DFT results

[GFN1-xTB (tight binding)] ordered In₀.₆Ga₀.₄P₀.₈Sb₀.₂ in No. 160, (0001) in-plane biaxial strain of +0.8%: volume = 26.2 Å3/atom
[MACE-MPA-0 (machine-learned potential)] B19 TiPt in No. 51, (001) in-plane biaxial strain of -1%: strain-induced change in total energy = 3.096 meV atom⁻¹, average in-plane stress (σ_xx + σ_yy)/2 (tensile > 0) = -3.232 GPa
[DFT-r2SCAN] NaSr2CsCl6 in R3: volume = 33.1 Å3/atom
[DFT-r2SCAN] Zn-Al-Sn-Bi compound ZnAl₂SnBi₄ in No. 121: calculated density = 6.654 g/cc, ⟨d_NN⟩ = 2.755 Å, length of lattice vector a = 6.440 Å, cell parameter along the c axis = 12.93 Å, average nearest-neighbor distance at the 4-coordinate Bi site = 2.794 Å
[r2SCAN+rVV10+SOC] Cu1 Ga1 In1 Na1 Te4 in No. 82: volume = 31.7 Å3/atom
[DFT-HSE06] Zn-Pd-Ni compound Zn₂PdNi in No. 123: incompressibility = 148 GPa
[DFT-r2SCAN] lead oxide Pb₂O₃ in No. 14, +2% strain applied along the [100] axis: volume = 15.8 Å3/atom [measured: unstrained Pb2O3 (P21/c): volume 15.28 Å³/atom (diffraction)]
[SevenNet-l3i5 (machine-learned potential)] ordered In₀.₅Ga₀.₅Sb in No. 160: volume = 33.4 Å3/atom
[DFT-PBEsol] ordered MgSe₀.₅Te₀.₅ in No. 166: single-crystal elastic constant C13 = 33.24 GPa, single-crystal elastic constant C33 = 104.4 GPa, single-crystal elastic constant C44 = 38.74 GPa, isotropic Poisson ratio (VRH) = 0.231, polycrystalline P-wave velocity = 4.812 km/s, shear sound speed (polycrystalline) = 2.847 km/s
[SCAN0] YSeO3F in P21/m, +1.5% uniaxial strain along [100], other dimensions held: computed energy band gap = 6.48 eV
[DFT-HSE06] Ti-Nb-Al compound TiNbAl₆ in No. 123: ΔE_f = -0.47 eV/atom
[DFT (LDA)] ordered Mg₂Ge₀.₅Sn₀.₅ in No. 166: single-crystal elastic constant C44 = 36.63 GPa, isotropic Poisson ratio (VRH) = 0.228, polycrystalline P-wave velocity = 5.225 km/s, shear sound speed (polycrystalline) = 3.100 km/s, elastic Debye temperature θ_D = 361.2 K
[r2SCAN+rVV10] CsRb2BiF6 in R3: computed minimum vertical band gap = 5.253 eV
[r2SCAN+rVV10] Co-Au compound CoAu₅ in No. 65 (remark: not the ground state): ΔE_f = 0.07 eV/atom
[DFT-PBEsol] lanthanum cobalt nickel oxide La₂CoNiO₆ in No. 148, under +3.6% shear between [112̄0] and [11̄00] (remark: doubtful): minimum optical phonon frequency ω_min at the Γ point (imaginary modes negative) = 52.97 cm^-1
[DFT (LDA)] inverse perovskite Sr₃SnO, (001) in-plane biaxial strain of -1.2%: strain-induced change in total energy = 3.009 meV atom⁻¹, average in-plane stress (σ_xx + σ_yy)/2 (tensile > 0) = -1.569 GPa
[rVV10] SnBi2Te4 in R-3m (remark: without LO-TO splitting): ω_max(Γ) = 132 cm^-1 [measured: highest zone-centre phonon 131 cm⁻¹ (single crystal, Raman at 514 nm)]
[PET-OMAD-S (machine-learned potential)] ordered Hf₀.₅Ti₀.₅Zn in No. 225: volume = 16.2 Å3/atom
[DFT-r2SCAN] Sn2SSe3 in Pmn21 (remark: doubtful: it includes the strain energy of another functional's geometry): ΔE_f = -0.45 eV/atom
[vdW-DF-cx+U] AgSO4 in I-4: N(E) within ~0.2 eV of E_F = 0.619 states/eV per atom
[PET-MAD-S 1.6 (machine-learned potential)] ordered CdSe₀.₈Te₀.₂ in No. 139 (remark: without LO-TO splitting): ω_max(Γ) = 165 cm^-1
[DFT-PBEsol] Ge1 Si2 in No. 119, +2.4% strain applied along the [001] axis: strain-induced change in total energy = 4.238 meV atom⁻¹, uniaxial normal stress (compression negative) = 2.774 GPa
[DFT-HSE06] Rb2PdF2Br2 in Pmm2, on the lattice of Rb2PdF2Cl2: computed energy band gap = 2.47 eV
[DFT-PBEsol] L12 ZrRh₃, (111) in-plane biaxial strain of +3.6% (remark: without LO-TO splitting): ω_max(Γ) = 208 cm^-1